compound	space group	system	functional	result	experiment
CdPbSSe	R3m, #160	-	LDA	me* 0.25 m_0	-
SrTiO3	R3m	-	PBE	ω_max(Γ) of the simulation cell 803.3 cm^-1	-
θ-Ga₂Cu	-	neutral missing Ga atom (v_Ga), 24-atom cell	PBEsol	density of states within about 0.4 eV of the Fermi energy 0.310 states/eV per atom	-
zinc-blende SiGe	-	(110) face, 3.9 Å film, hydrogen-capped	WC	ionization potential (IP) 4.9 eV	-
In₂AgNa₃	Fd-3m, #227	Al replacing In (Al_In), 1 in 8	PBEsol	lattice constant a 13.47 Å; avg. dopant–NN distance (12 neighbors) 3.098 Å; change in cell volume per atom -1.373 %	-
AlNi	R-3m, #166	(10-10) face, 5.5 Å film	PBEsol	electron work function 4.4 eV	AlNi (CsCl structure (B2), Pm-3m): work function 4.81 eV ((110) face, photoemission low-energy cutoff)
Ga₂MgO₄	I4₁/amd, #141	Li replacing Mg (Li_Mg), 1 in 4	PBE	substitution energy 3.6 eV	-
zinc-blende GaN	F-43m	(110) surface, 11.3 Å film	LDA	ionization potential (IP) 6.1 eV	GaN (P63mc): ionisation energy 7.5 eV (p-type; sum of electron affinity and band gap)